DFT results

crystal & space group & system & observed & theory & remark & result \\
\hline
Co$_6$Ge$_6$Ti & P6/mmm & - & - & DFT-HSE06 & - & electronic density of states near the Fermi level (within about 0.4 eV) 0.265 states/eV per atom \\
Co$_3$Ni$_4$RuSi$_4$ & P-1 & +1% (100) biaxial strain & - & DFT-r2SCAN & - & cell parameter a 6.269 Å; lattice constant b 6.348 Å; c-axis lattice parameter 7.950 Å; density ρ 7.858 g/cc; average nearest-neighbor distance ⟨d$_{NN}$⟩ 2.285 Å; shortest bond length from Si to its first coordination sphere 2.237 Å \\
rock-salt magnesium telluride & - & uniaxial [001] strain of +1% & unstrained MgTe (F-43m): band gap 3.6 eV & DFT-HSE06 & - & computed lowest direct band-gap energy E$_{dir}$ 2.978 eV; median energy of optical transitions 5.150 eV; strain energy per atom 0.652 meV atom⁻¹; uniaxial stress (tension positive) 0.800 GPa \\
GeCl3F3Si & C2/m & - & - & r2SCAN+rVV10+SOC & - & electron effective mass 0.82 mₑ \\
ordered BiSe$_{1.75}$S$_{0.25}$ & Cm & uniaxial [010] strain of -2.4% & - & r2SCAN+D3(BJ) & - & atomic volume 27 Å³/atom \\
Br$_6$CsMnSc & P312 & - & - & DFT-PBEsol & doubtful & electron effective mass 5.05 mₑ \\
ordered Cd$_{0.8}$Hg$_{0.2}$O & I4/m & - & - & DFT-r2SCAN & - & atomic volume 13 Å³/atom \\
CaO$_6$Sn$_2$Zn$_3$ & P4mm & - & - & rev-vdW-DF2 & - & spectral reflectance at 589 nm 20.02 %; index of refraction at 589 nm 2.506; absorption index k at 589 nm 0.490; index of refraction at 193 nm 1.768; absorption index k at 193 nm 0.967 \\
AsCsIn & C2/m & - & - & DFT-r2SCAN & doubtful & m$_h$* (harmonic average over directions) 1.303 mₑ \\
AgAu & I4$_1$/amd & initial structure Fddd & - & DFT-PBEsol & - & C13 136.0 GPa; C33 170.2 GPa; C44 53.27 GPa; energy relative to the I41/amd phase 0.000 meV atom⁻¹; Poisson's ratio from the Hill-averaged bulk and shear moduli 0.392; v$_L$ (polycrystal) 3.562 km/s \\
NiRh$_3$Ta$_{12}$ & Fm-3 & - & - & PET-OMat-S (machine-learned potential) & - & formation energy per atom -0.3 eV per atom \\
AlFeGa & I4mm & under an applied pressure of 8 GPa & - & DFT-HSE06 & - & computed electronic band gap 1.0 eV \\
MgPbSe$_2$Sn$_3$Te$_3$ & Amm2 & ε$_{biax}$ = +1% in the (001) plane, all other strains zero & - & PET-OMat-S (machine-learned potential) & - & strain energy per atom 1.923 meV atom⁻¹; mean in-plane stress (negative in compression) 0.978 GPa \\
Al$_2$Ca$_3$O$_9$Ti & P-3m1 & - & - & MACE-MPA-0 (machine-learned potential) & - & formation energy per atom -2.9 eV per atom \\
Co$_6$RhRu$_3$ & P3m1 & +4.5% [1-100] uniaxial strain, lateral dimensions fixed & - & HSEsol & - & electronic density of states near the Fermi level (within about 0.2 eV) 0.454 states/eV per atom; spin polarization near the Fermi level -12.49 %; maximum local spin moment 2.235 Bohr magnetons \\
STi$_2$ & P6$_3$/mmc & - & - & r2SCAN+SOC & - & formation energy per atom -1.1 eV per atom \\
Ca5PdAg4 & P4/mmm & +0.5% uniaxial strain along [100] & - & MS-B86bl & - & electronic density of states near the Fermi level (within about 0.2 eV) 0.571 states/eV per atom \\
Cs$_6$OSe$_2$ & P-3m1 & under an applied pressure of 1 GPa & - & DFT-HSE06 & - & computed electronic band gap 2.9 eV \\
wurtzite indium monophosphide & P6$_3$mc & - & InP (P63mc): electron mass 0.078 m_e (nanostructure, along c, magneto-photoluminescence up to 29 T) & vdW-DF-cx & - & electron effective mass 0.04 mₑ \\
AgY & Cmcm & - & AgY (Pm-3m): volume 23.70 Å³/atom (diffraction) & PET-OMat-S (machine-learned potential) & - & atomic volume 25 Å³/atom \\
HgMg$_2$Se$_4$Sn & Pmm2 & - & - & DFT-r2SCAN & without LO-TO splitting & highest optical phonon frequency at Γ 220 cm-1 \\
GeHf$_2$ & I4/mcm & +1.5% [001] uniaxial strain, lateral dimensions fixed & - & r2SCAN+SOC & doubtful & electronic density of states near the Fermi level (within about 0.2 eV) 0.365 states/eV per atom \\
RbKMoCl4Br2 & C2 & +1.2% uniaxial strain along [001] & - & MACE-MPA-0 (machine-learned potential) & - & atomic volume 32 Å³/atom \\
MgPbSe$_2$ & Amm2 & - & - & evGW0@r2SCAN & - & computed electronic band gap 1.3 eV \\